DFT-PBEsol predicts that MnCoAgSn in F-43m (+1.6% strain applied along the [111] axis) has an average DOS within approximately ±0.2 eV of the Fermi level of 0.785 states/eV per atom, an average electron speed at the Fermi level of 3.794 10⁵ m/s, a spin polarization near the Fermi level of -37.69 % and a largest on-site spin moment of 3.453 μ_B.
SCAN gives ZnSiSb2 in R3m an average DOS within approximately ±0.2 eV of the Fermi level of 0.206 states/eV per atom and an average electron speed at the Fermi level of 4.614 10⁵ m/s.
DFT (r2SCAN) gives GaAs (gallium(III) arsenide) in P6_3/mmc (remark: doubtful) an average DOS within approximately ±0.2 eV of the Fermi level of 0.082 states/eV per atom.
LAK predicts that WMo5 in C2/m (+3% biaxial strain in the (100) plane) has an average DOS within approximately ±0.2 eV of the Fermi level of 0.503 states/eV per atom, an E_strained − E_unstrained of 37.36 meV atom⁻¹ and a direction-averaged in-plane stress σ_ip (positive for tension) of 11.96 GPa.
DFT (LDA) gives layered perovskite Sr2MoO4 in I4/mmm (under 4 GPa pressure) an average DOS within approximately ±0.2 eV of the Fermi level of 0.338 states/eV per atom.
r2SCAN+rVV10 gives WRuIr2 in Pmm2 (+2% strain applied along the [001] axis) an average DOS within approximately ±0.2 eV of the Fermi level of 0.523 states/eV per atom and an average electron speed at the Fermi level of 5.405 10⁵ m/s.
BLYP gives Ta2NbSi6 in C222 (lattice parameters set to Ta2NbGe6 values) an average DOS within approximately ±0.2 eV of the Fermi level of 0.391 states/eV per atom.
PW91 predicts that VTi2GeSi5 in I4mm (lattice parameters set to VW2GeSi5 values) has an average DOS within approximately ±0.2 eV of the Fermi level of 0.664 states/eV per atom.
DFT-PBEsol gives Ni3Pt in P-6m2 an average DOS within approximately ±0.2 eV of the Fermi level of 2.050 states/eV per atom, an average electron speed at the Fermi level of 1.952 10⁵ m/s, a spin polarization near the Fermi level of -81.56 % and a largest on-site spin moment of 0.802 μ_B.
DFT (LDA) predicts that IrWO5 in Amm2 (-1.6% (001) biaxial strain) has an average DOS within approximately ±0.2 eV of the Fermi level of 0.226 states/eV per atom.
DFT-PBEsol predicts that Cu2NiAl in Fm-3m (lattice parameters set to Cu2NiSn values) has an average DOS within approximately ±0.2 eV of the Fermi level of 0.468 states/eV per atom, an average electron speed at the Fermi level of 7.297 10⁵ m/s and a largest on-site spin moment of 0.000 μ_B.
TPSS predicts that Pt2Ni3Ge2Si3 in P3m1 has an average DOS within approximately ±0.2 eV of the Fermi level of 0.451 states/eV per atom.
DFT-PBE gives Ag2CdPb in Fm-3m (lattice parameters set to Li2CdPb values) an average DOS within approximately ±0.2 eV of the Fermi level of 0.305 states/eV per atom and an average electron speed at the Fermi level of 11.50 10⁵ m/s.
DFT (r2SCAN) gives WMoN2 in P-3m1 (under 4 GPa pressure) an average DOS within approximately ±0.2 eV of the Fermi level of 0.420 states/eV per atom and an average electron speed at the Fermi level of 7.704 10⁵ m/s.
DFT-PBEsol predicts that Ge7C in P3m1 has an average DOS within approximately ±0.2 eV of the Fermi level of 0.100 states/eV per atom.
PBE+D3(BJ) gives Na2ZnSiSe4 in P-3m1 (lattice parameters set to Ag2ZnSiSe4 values) (remark: doubtful) an average DOS within approximately ±0.2 eV of the Fermi level of 0.436 states/eV per atom.
DFT (r2SCAN) predicts that CoIr in R-3m (lattice parameters set to CoFe values) has an average DOS within approximately ±0.2 eV of the Fermi level of 1.033 states/eV per atom, an average electron speed at the Fermi level of 4.880 10⁵ m/s, a spin polarization near the Fermi level of -6.07 % and a largest on-site spin moment of 1.441 μ_B.
r2SCAN+rVV10 predicts that Pd3Au3Sn2 in Pmm2 (-0.8% biaxial strain in the (001) plane) has an average DOS within approximately ±0.2 eV of the Fermi level of 0.376 states/eV per atom.
DFT-PBE gives C15 ZrFe2 an average DOS within approximately ±0.2 eV of the Fermi level of 0.763 states/eV per atom, a spin polarization near the Fermi level of -15.16 % and a largest on-site spin moment of 1.870 μ_B. In the lab, ZrFe2 (Fd-3m) shows an ordered moment of 2.11 μB (for Fe, leaving out a diffuse negative magnetisation, at 4.2 K, by polarised neutron diffraction, on a single crystal).
WC predicts that MnZn in Pm-3m has an average DOS within approximately ±0.2 eV of the Fermi level of 0.515 states/eV per atom, an average electron speed at the Fermi level of 2.827 10⁵ m/s, a spin polarization near the Fermi level of -43.84 % and a largest on-site spin moment of 2.767 μ_B. Measurements on Mn0.50Zn0.50 (alloy, β1, CsCl type, Pm-3m) find an ordered moment of 3.4 μB (for Mn, canted, total Mn moment, neutron diffraction).
DFT (r2SCAN) gives LaIrSi3 in I4mm (-2% biaxial strain in the (001) plane) an average DOS within approximately ±0.2 eV of the Fermi level of 0.288 states/eV per atom, an E_strained − E_unstrained of 10.95 meV atom⁻¹ and a direction-averaged in-plane stress σ_ip (positive for tension) of -4.981 GPa.
DFT-PBE predicts that La2RhCuSb4 in P-4m2 has an average DOS within approximately ±0.2 eV of the Fermi level of 0.592 states/eV per atom.
DFT (r2SCAN) predicts that SbBa3 in Fm-3m has an average DOS within approximately ±0.2 eV of the Fermi level of 1.480 states/eV per atom and an average electron speed at the Fermi level of 3.353 10⁵ m/s.
DFT (LDA) gives γ-TiH in P42/mmc an average DOS within approximately ±0.2 eV of the Fermi level of 0.590 states/eV per atom and an average electron speed at the Fermi level of 2.527 10⁵ m/s.
LAK predicts that RuO2 in I41/amd has an average DOS within approximately ±0.2 eV of the Fermi level of 0.548 states/eV per atom.
DFT-PBE predicts that WS3 in Pm-3m has an average DOS within approximately ±0.2 eV of the Fermi level of 0.640 states/eV per atom, an arithmetic mean of the Voigt and Reuss shear moduli of 45.25 GPa, a polycrystalline Young's modulus (Hill) of 117.8 GPa, an elastic stiffness c11 of 227.7 GPa, an elastic stiffness c12 of 34.78 GPa and an elastic stiffness c44 of 25.77 GPa.
DFT (LDA) predicts that MnCo in Pm-3m has an average DOS within approximately ±0.2 eV of the Fermi level of 1.038 states/eV per atom, an average electron speed at the Fermi level of 2.691 10⁵ m/s, a spin polarization near the Fermi level of 78.45 % and a largest on-site spin moment of 2.520 μ_B.
vdW-DF-cx gives CdPbSe2 in P4mm (under 2 GPa pressure) an average DOS within approximately ±0.2 eV of the Fermi level of 0.212 states/eV per atom and an average electron speed at the Fermi level of 3.510 10⁵ m/s.
DFT (LDA) predicts that Bi3Se4 in R-3m (+1.6% strain applied along the [1-100] axis) has an average DOS within approximately ±0.2 eV of the Fermi level of 0.405 states/eV per atom and a uniaxial stress (+ tensile, − compressive) of -0.025 GPa.
DFT-PBE gives Fe6PtAu in P4/mmm an average DOS within approximately ±0.2 eV of the Fermi level of 0.964 states/eV per atom, a spin polarization near the Fermi level of -67.90 % and a largest on-site spin moment of 2.708 μ_B.
DFT (r2SCAN) gives Pt6Ge2Si in P-62m an average DOS within approximately ±0.2 eV of the Fermi level of 0.192 states/eV per atom.
AM05 predicts that Ba3P in P6_3/mcm has an average DOS within approximately ±0.2 eV of the Fermi level of 0.829 states/eV per atom.